Computed values

Calculations on YCuBN (P4/nmm) with DFT (r2SCAN) yield a mean atoms-in-molecules (AIM) charge on Y of 1.91 e, a mean atoms-in-molecules (AIM) charge on Cu of -0.10 e, a mean atoms-in-molecules (AIM) charge on B of 0.36 e and a mean atoms-in-molecules (AIM) charge on N of -2.17 e.
Calculations on MoTe2 (Pmn21) with r2SCAN+rVV10 yield a Mo 4d PDOS per atom integrated over occupied states of 5.4, a Mo 4d-band center vs. EF (occupied states) of -2.66 eV, a Te 5s PDOS per atom integrated over occupied states of 1.8, a Te 5s-band center vs. EF (occupied states) of -11.51 eV, a Te 5p PDOS per atom integrated over occupied states of 4.1 and a Te 5p-band center vs. EF (occupied states) of -3.23 eV.
Calculations on CoScB4 (No. 55) with DFT (r2SCAN) yield an intensity reflection coefficient at 450 nm of 43 %, an intensity reflection coefficient at 550 nm of 42 %, an intensity reflection coefficient at 633 nm of 45 % and an intensity reflection coefficient at 650 nm of 45 %.
Calculations on ordered LaIn0.2Al0.8 (No. 123) with DFT (r2SCAN) yield a La 5d PDOS per atom integrated over occupied states of 2.3, a La 5d-band center vs. EF (occupied states) of -1.86 eV, a La 4f PDOS per atom integrated over occupied states of 0.1, a La 4f-band center vs. EF (occupied states) of -1.01 eV, an In 5s PDOS per atom integrated over occupied states of 1.2 and an In 5s-band center vs. EF (occupied states) of -5.33 eV.
Calculations on Cs2SeCl6 (cesium hexachloroselenate(IV)) (No. 225) with r2SCAN+rVV10 yield a pressure derivative of the band gap of -120 meV/GPa, a calculated band-gap deformation potential dE_g/d ln V of 1.92 eV, a calculated volume deformation potential of the minimum direct band gap of 1.20 eV and a bulk modulus B of 16.1 GPa.
In experiments on SnS (Pnma), the bulk modulus is 36.6 GPa (synchrotron powder XRD under pressure). Calculations on orthorhombic stannous sulfide (No. 62) with r2SCAN+rVV10 yield a B0 of 33 GPa.
Calculations on Sr8As5Cl (No. 82) with r2SCAN+rVV10 yield a splitting of the top two valence bands of 0.00 eV.
Calculations on Au2Pt2Sc5 (No. 64) with DFT (r2SCAN) yield a ρλ product along the least favorable axis of 26.7 ×10⁻¹⁶ Ω m² and a transport spin polarization Pt of -4 %.
With r2SCAN+rVV10 shifted to the HSE06 gap, we obtain for Ag2Ge3Te4 (No. 12) a zero-frequency electronic refractive index of 5.27, a high-frequency dielectric constant of 27.8, a n(589 nm) of 4.70, a birefringence in the long-wavelength limit of 1.798, a 589 nm birefringence of 0.298 and a lowest photon energy with direct absorption coefficient α_dir ≥ 1 μm⁻¹ of 1.13 eV.
With r2SCAN+rVV10, we obtain for H3O5Cl (No. 14) a calculated Eg (direct) of 6.55 eV.
Calculations on CaRh2Ge2 (I4/mmm) with DFT (r2SCAN) yield a CIE L* of 74, a CIELAB a* (+ red, − green) of 3, a b* coordinate in CIELAB colour space of 6 and a chroma in the CIE L*a*b* colour space of 7.
With DFT (r2SCAN), we obtain for Fe4ScB2 (No. 65) a B quadrupolar coupling constant CQ (absolute value) of 0.574 MHz and a position of the highest-frequency peak in the boron NQR spectrum of 0.289 MHz.
Calculations on PdFeAs6 (No. 12) with DFT (r2SCAN) yield a principal component of the electric field gradient at the iron site of -1.54 ×10²¹ V/m² and a quadrupole asymmetry parameter for iron of 0.84.
Calculations on Ni2ErP2 (No. 139) with DFT (r2SCAN) yield a Fermi-level density of states of 0.29 per eV per atom.
With DFT (r2SCAN), we obtain for FeSi-type rhenium monosilicide an avg. Bader vol. (Re) of 16.2 Å^3 and an avg. Bader vol. (Si) of 10.9 Å^3.
Calculations on Mg3Pt2AuGa3 (P-62m) with DFT (r2SCAN) yield an interband imaginary permittivity ε″ at 3 eV of 5.7 and an interband imaginary permittivity ε″ at 5 eV of 5.6.
Calculations on TlCu2HfBr8 (P-1) with r2SCAN+rVV10 yield a ΔEf of -0.96 eV per atom.
With DFT (r2SCAN), we obtain for AuCu3Pt2 (No. 123) a mean interband ε″ (800–2500 nm) of 31.
Calculations on Fe3Rh3Pt2 (Pmmm) with DFT (r2SCAN) (remark: metallic, and in good metals electrons carry most of the heat) yield a bulk modulus divided by modulus of rigidity of 2.17, a P-wave velocity VP of 5.29 km/s, a transverse sound velocity of 2.83 km/s, a Debye sound velocity vD of 3.16 km/s, a ΘD of 393 K and a κ_min of 1.1 W m-1 K-1.
With DFT (r2SCAN), we obtain for Al5Se8 (No. 216) a ratio of absorption cross-section to particle volume for a small sphere suspended in water at wavelengths of 400 to 700 nm of 0.79 μm²/μm³ and a ratio of absorption cross-section to particle volume for a small sphere suspended in water at wavelengths of 700 to 1350 nm of 9.3 μm²/μm³.
With r2SCAN+rVV10, we obtain for AlAs3S5Cl4 (No. 11) an a-axis hole effective mass of 2.4 m0, a hole effective mass along the b axis of 5.6 m0 and an effective mass of holes along c* of 31 m0.
Calculations on AlPtTh (No. 189) with DFT (r2SCAN) yield an Al 3p PDOS per atom integrated over occupied states of 2.2 and an Al 3p-band center vs. EF (occupied states) of -2.89 eV.
With DFT (r2SCAN), we obtain for ZnAuSc (No. 189) a Zn quadrupolar coupling constant CQ (absolute value) of 6.15 MHz and a position of the highest-frequency peak in the zinc NQR spectrum of 1.63 MHz.
With r2SCAN+U, we obtain for MnAg2F6 (No. 136) an avg. Bader vol. (Ag) of 19.6 Å^3, an avg. Bader vol. (Mn) of 6.4 Å^3 and an avg. Bader vol. (F) of 14.2 Å^3.